Computed values

## Ca3ZrSn2O9 [Cmmm]
r²SCAN+rVV10 results
remark: doubtful: it includes the strain energy of another functional's geometry
ΔEf: -2.8 eV atom⁻¹

## CoFePtNi₉ [P4mm]
DFT-PBE results
net magnetization: 0.9 μ_B/atom

## HfZr₂TiN₄ [Pmm2], +2% equibiaxial strain in (001)
PET-MAD-S 1.6 (machine-learned potential) results
ΔE vs. the undeformed cell: 15.49 meV per atom
average in-plane normal stress (+ tensile, − compressive): 10.64 GPa

## 2H-SnS2 [P-3m1], +1.6% biaxial strain in the (0001) plane, other dimensions held
MACE-MPA-0+D3(BJ) (machine-learned potential) results
ΔE vs. the undeformed cell: 6.409 meV per atom
average in-plane normal stress (+ tensile, − compressive): 2.758 GPa

## Fe₃Ni₂ [C2/m], under uniaxial strain of -2.25% in the [001] direction, other dimensions fixed
DFT-PBEsol results
average distance from each atom to its closest neighbor: 2.366 Å
shortest Ni–neighbor distance in the first coordination shell: 2.366 Å
maximum first-shell Ni–neighbour separation r_max: 2.789 Å

## CSi5 [P-6m2]
MACE-MPA-0 (machine-learned potential) results
volume per atom: 17 Å³/atom

## Cd2SeSO8 [Amm2], +1.6% biaxial strain in the (001) plane, other dimensions held
HSE06@PBE results
calculated Eg^dir: 3.943 eV

## Nb₂Mo₄IrPt [Pm], under uniaxial strain of +1.6% in the [010] direction, other dimensions fixed
DFT (LDA) results
average distance from each atom to its closest neighbor: 2.547 Å
shortest Pt–neighbor distance in the first coordination shell: 2.771 Å
maximum first-shell Pt–neighbour separation r_max: 2.843 Å

## WMoTe₄ [P2₁/m]
optB88-vdW results
volume per atom: 27 Å³/atom

## In₂GaSe₃ [C2/m]
DFT-r2SCAN results
harmonic mean of the directional hole effective masses: 0.279 mₑ

## Fe₃CoNi [R3m]
revTPSS results
density of electronic states g(E) within roughly 0.2 eV on either side of the Fermi level: 1.078 states/eV per atom
spin polarization near the Fermi level: -46.47 %
highest spin magnetic moment among all atomic sites: 2.474 Bohr magnetons

## wurtzite InN [P6₃mc]
DFT-PBE results
remark: without LO-TO splitting
highest phonon wavenumber at q = 0 (without LO–TO splitting): 539 cm^-1
lab value: InN (F-43m): highest zone-centre phonon = 457 cm⁻¹ (film, Raman scattering)

## TiPtSi2 [Pmn21]
MACE-MPA-0 (machine-learned potential) results
minimum optical phonon frequency ω_min at the Γ point (imaginary modes negative): 64.82 cm^-1

## TiSi₂O₆ [C2], uniaxial strain ε = -1% along [010]
DFT-PBEsol results
harmonic mean of the directional hole effective masses: 2.734 mₑ
ΔE vs. the undeformed cell: 0.409 meV per atom
uniaxial stress σ (positive in tension): -0.464 GPa

## Hf₂MoN₃ [Immm]
vdW-DF-cx results
remark: doubtful: it includes the strain energy of another functional's geometry
ΔEf: -1.5 eV atom⁻¹

## W₂Co₂CS [Pmn2₁], uniaxial strain ε = +1% along [010]
DFT-PBE results
a: 3.878 Å
cell length b: 5.292 Å
unit-cell edge length c: 6.723 Å
crystallographic density Dx: 12.75 g/cm³
average distance from each atom to its closest neighbor: 2.042 Å
shortest Co–neighbor distance in the first coordination shell: 1.920 Å

## In₄SeS₃ [P1], -0.75% equibiaxial strain in (001)
PBE+D3(BJ) results
conduction-band effective mass: 0.25 mₑ

## Pd₃In₂PCl [R3m]
SevenNet-l3i5 (machine-learned potential) results
shear modulus (VRH average): 19.24 GPa
E_VRH: 52.47 GPa
C11: 97.46 GPa
C12: 52.41 GPa
C13: 42.26 GPa
C33: 107.7 GPa

## NbWCN [Pmma]
TPSS results
volume per atom: 11 Å³/atom

## Cs₃KAg₂Bi₂ [Pm]
DFT-PBE results
remark: doubtful
harmonic mean of the directional hole effective masses: 2.734 mₑ

## Tl₂ClI [P4/mmm]
DFT-r2SCAN results
ΔEf: -1.0 eV atom⁻¹

## 2H-SiC, +2% equibiaxial strain in (0001)
GFN1-xTB (tight binding) results
calculated Eg^dir: 4.299 eV
lab value: unstrained SiC (3C, F-43m): smallest direct gap = 6.0 eV (298 K)

## rock-salt GaTe [Fm-3m]
DFT-r2SCAN results
density of electronic states g(E) within roughly 0.2 eV on either side of the Fermi level: 0.387 states/eV per atom

## Li₄TiCO₆ [C2]
r²SCAN+rVV10 results
remark: doubtful
conduction-band effective mass: 8.16 mₑ

## Co₂Pd [P3̄m1], +0.75% equibiaxial strain in (0001)
MEAM (force field) results
volume per atom: 13 Å³/atom

## IrCu₂Al₃ [Cmmm]
DFT-PBE results
calculated band-gap energy: 0.0 eV

## Cd6SeTe5 [Cmmm]
DFT-PBEsol results
volume per atom: 26 Å³/atom

## 1T-CoTe₂
DFT-PBE results
density of electronic states g(E) within roughly 0.2 eV on either side of the Fermi level: 0.539 states/eV per atom
mean carrier speed at the Fermi energy: 5.358 10⁵ m/s

## Lu₂CH₂ [I4̄m2]
DFT-PBEsol results
minimum optical phonon frequency ω_min at the Γ point (imaginary modes negative): 85.37 cm^-1

## In₂SbBr [P6̄m2], under an applied pressure of 4 GPa
PBE+D3(BJ) results
crystallographic density Dx: 7.177 g/cm³
average distance from each atom to its closest neighbor: 2.993 Å
shortest Sb–neighbor distance in the first coordination shell: 3.137 Å
maximum first-shell Sb–neighbour separation r_max: 3.137 Å
volume change: -38.86 %

## B2 RuTi [Pm3̄m]
PET-OMat-S (machine-learned potential) results
volume per atom: 15 Å³/atom
lab value: volume = 14.47 Å³/atom (diffraction)

## Al₂AsP [P3m1], +1.5% equibiaxial strain in (101̄0)
PBE+D3 results
volume per atom: 22 Å³/atom